Computed values

Crystal & Space group & Case & Method & Remark & Theoretical bandgap energy [eV] & experiment \\
\hline
diarsenic triselenide (As$_{2}$Se$_{3}$) & #164 & +0.8% biaxial strain in the (0001) plane & B1WC & - & 0.97 & As2Se3 (P21/c): band gap = 1.99 eV (an indirect gap, at 10 K, by electroabsorption, on a single crystal) \\
PoGa$_{2}$S$_{4}$ & #87 & - & GGA-PBEsol & - & 1.53 & - \\
ordered GaAs$_{0.5}$Sb$_{0.5}$ & #156 & +2.4% uniaxial strain along [11-20], other dimensions held & HISS & - & 0.38 & unstrained GaAs0.5Sb0.5 (alloy, F-43m): band gap = 0.81 eV \\
B2 YIn & Pm-3m & - & r²SCAN & - & 0.00 & - \\
RuNbTa$_{2}$ & #123 & -1.5% biaxial strain in the (100) plane & HSE & - & 0.00 & - \\
PbSnSi$_{6}$ & #111 & on the lattice of SnGeSi6 & rSCAN & - & 0.00 & - \\
ordered Mg$_{0.5}$Cd$_{0.5}$Se$_{0.75}$S$_{0.25}$ & #44 & - & GGA-PBEsol & - & 0.22 & - \\
Zn$_{4}$VTi & #123 & - & rev-vdW-DF2 & - & 0.00 & - \\
Pd$_{2}$ScAl$_{2}$ & #12 & - & r²SCAN & - & 0.00 & - \\
BiTlNa$_{2}$I$_{6}$ & #146 & - & HSE & - & 2.83 & - \\
Au$_{3}$PS$_{4}$ & #215 & - & GGA-PBEsol & - & 0.00 & - \\
Ti$_{3}$S$_{5}$Se & #8 & on the lattice of Ge3S5Se & HSE & - & 0.42 & - \\
Zn$_{3}$BeSe$_{2}$Te$_{2}$ & #25 & - & HSE12s & - & 2.44 & - \\
BAl$_{5}$N$_{4}$P$_{2}$ & #156 & - & GGA-PBEsol & - & 0.00 & - \\
In$_{2}$Ag$_{3}$Au & #38 & - & DFT-LDA & - & 0.00 & - \\
Ni3Sn-type lanthanum trialuminide & #194 & - & optB86b-vdW & - & 0.00 & - \\
Zn2CdS2Se & P3m1 & - & HSE12 & doubtful & 0.54 & - \\
ordered In$_{0.8}$Al$_{0.2}$As & #160 & - & HSE & - & 0.71 & - \\
Zr$_{3}$GeO$_{8}$ & #121 & +1.5% shear strain between [001] and [110] & HSE & - & 5.73 & - \\
ordered AlP$_{0.5}$As$_{0.5}$ & #26 & - & DD-RSH-CAM & - & 2.45 & - \\
PbCaS2 & R-3m & - & HSE & - & 2.42 & - \\
ordered Mg$_{0.5}$Hg$_{0.5}$Se & #122 & -2% uniaxial strain along [001] & DD-r2SCANH & - & 1.97 & - \\
ordered In$_{0.75}$Al$_{0.25}$P$_{0.5}$As$_{0.5}$ & #25 & - & HSE12s & - & 1.36 & - \\
ZrY$_{4}$ & #87 & - & HSE & - & 0.00 & - \\